B2 ruthenium aluminide was studied in PBE, where its V/N equals 13.5 Å3/atom. Experimentally, it has a volume of 13.39 Å³/atom (diffraction).
tetragonal platinum(II) sulfide was studied in LDA, where its V/N equals 17.9 Å3/atom. In experiments on it, the volume is 18.36 Å³/atom (diffraction).
zinc-blende boron nitride ((111) biaxial strain, ε = +1.5%) was studied in CHGNet 0.3.0 (machine-learned potential), where its V/N equals 6.1 Å3/atom. Measurements on unstrained BN (F-43m) find a volume of 5.91 Å³/atom (diffraction).
Within PBE, ZrTiSi2 (space group Pmmm) (at 6 GPa) is found to have a V/N of 15.6 Å3/atom.
Within SevenNet-0 (machine-learned potential), TaTi2C2Si (space group #187) (-0.8% uniaxial strain parallel to [11-20]) is found to have a V/N of 12.4 Å3/atom.
Within MACE-MPA-0 (machine-learned potential), InGaAl2O6 (space group R3) (-3.6% biaxial strain in the (10-10) plane) is found to have a V/N of 9.6 Å3/atom.
Within LDA, Mg3ZnO4 (space group Pm-3m) (at 15 GPa) is found to have a V/N of 8.5 Å3/atom.
silica (SiO2) (space group #15) (-0.75% uniaxial strain parallel to [100]) was studied in r2SCAN, where its V/N equals 14.5 Å3/atom. Experiment gives unstrained SiO2 (P3221) a volume of 12.57 Å³/atom (diffraction).
Nb2CSi (space group #166) was studied in r2SCAN, where its V/N equals 14.2 Å3/atom.
Within PBEsol, L12 MgAg3 (space group Pm-3m) is found to have a V/N of 17.0 Å3/atom. When it is measured, the volume is 17.34 Å³/atom (diffraction).
Within PBEsol, CaRu2ZrO6 (space group R32) (at 10 GPa) is found to have a V/N of 10.3 Å3/atom.
Within PET-OMat-S (machine-learned potential), Sn2GeSi5 (space group #160) ((100) biaxial strain, ε = +1%) is found to have a V/N of 24.8 Å3/atom.